Calculated properties

orthorhombic Hf3TiCN3 (Pmm2, no. 25) was studied in PBEsol, where its atomic volume equals 11 Å³/atom.
Within HSE06, SnPbGe4S2Te4 (Cm) (+1.5% biaxial strain in the (001) plane) is found to have a cell length a of 23.31 Å, a b-axis lattice constant of 4.228 Å, a lattice parameter c of 7.155 Å, a ρ_calc of 5.931 g cm⁻³, an average nearest-neighbour interatomic distance of 2.772 Å and a d_min(Sn–first shell) of 2.634 Å.
Within r2SCAN-L, tetragonal Hf2TiRh (P4/mmm, no. 123) is found to have a formation enthalpy of -0.4 eV per atom.
Within WC, LuAuOS (Cmme) (remark: doubtful: it includes the strain energy of another functional's geometry) is found to have a formation enthalpy of -1.9 eV per atom.
tetragonal Mg2SnSiN4 (I-42m, no. 121) (P = 8 GPa) was studied in r2SCAN+D3(BJ), where its theoretical smallest direct gap equals 2.730 eV.
rhombohedral BaRh2Cd (R-3m, no. 166) was studied in HSE06, where its formation enthalpy equals -0.3 eV per atom.
In the lab, As2CuO4 (tetragonal trippkeite (schafarzikite type), P42/mbc) shows a saturation moment per atom of 0.15 μB (1.85 K, SQUID magnetization). tetragonal As2CuO4 (P4/ncc, no. 130) was studied in r2SCAN (remark: not the ground state), where its net spin moment equals 0.1 μ_B/atom.
tetragonal ZrSnO4 (I41md, no. 109) was studied in PBEsol, where its modulus of rigidity (Hill average) equals 88.29 GPa, its modulus of elasticity (Hill average) equals 230.8 GPa, its maximum phonon frequency at Γ (simulation cell) equals 755.2 1/cm, its SnO2–ZrO2 mixing energy (P42/mnm endmembers as reference) equals 36.59 meV per atom, its Poisson's ratio (Hill) equals 0.307 and its longitudinal wave speed c_L in a polycrystal equals 7.235 km s⁻¹.
Within WC, cubic Cs2LuAgBr6 (Fm-3m, no. 225) is found to have a theoretical band gap of 2.7 eV.
Within LDA, tetragonal Zr2Co (I4/mcm, no. 140) is found to have a N(E) within ~0.2 eV of E_F of 1.200 states/eV per atom.
rhombohedral ZnCd3STe3 (R3m, no. 160) was studied in r2SCAN, where its atomic volume equals 31 Å³/atom.
Ti2MnIn (Cmmm) was studied in rSCAN, where its N(E) within ~0.4 eV of E_F equals 0.526 states/eV per atom.
triclinic Sb2SnSe5 (P1, no. 1) (-0.8% (001) biaxial strain) was studied in HISS, where its theoretical smallest direct gap equals 2.578 eV.
K2H2Te (C2/c) was studied in PBEsol, where its atomic volume equals 26 Å³/atom.
orthorhombic CsVSe3 (C2221, no. 20) was studied in rev-vdW-DF2 (remark: doubtful: it includes the strain energy of another functional's geometry), where its formation enthalpy equals -0.9 eV per atom.
In experiments on Ba2BiNbO6 (double perovskite, R-3), the smallest direct gap is 3.24 eV (film, UV-vis transmission and reflection). Ba2BiNbO6 (R-3) (+1% biaxial strain in the (0001) plane) was studied in HISS, where its theoretical smallest direct gap equals 3.679 eV.